Simulation summary

With rMS-RPBEl, we obtain for Pd substituting for Rh (site 1 of 2) in RhAl2 (P-62m) (5.56% Pd) an average DOS within approximately ±0.4 eV of the Fermi level of 0.297 states/eV per atom. With r2SCAN+D3(BJ), we obtain for a neutral V vacancy (next to 3 S and 3 Se) in WVS3Se (P3m1) (36-atom cell) a mean radial shift ⟨Δr⟩ of the defect's first neighbours (negative if inward) of 0.487 Å and a maximum displacement of a host atom from its unrelaxed position of 1.365 Å. With HSE03, we obtain for a neutral palladium-site vacancy (next to 3 Ag, 6 Pd and 5 Sc) in Sc₃Pd₄Ag (R-3m) (32 atoms per supercell) an average DOS within approximately ±0.4 eV of the Fermi level of 0.496 states/eV per atom. With r2SCAN meta-GGA, we obtain for lithium on the titanium site in antiferrodistortive SrTiO₃ (1 of 8 replaced) (remark: doubtful: the moment doesn't fit the electron count, so bands are partly filled on this k-mesh) a computed largest Eg near the Fermi energy of 2.213 eV and a computed E_gap (HOMO-LUMO) of 0.000 eV. As measured, undoped SrTiO3 (I4/mcm) has a band gap of 3.2 eV (single crystal, 4.2 K, spectroscopic ellipsometry).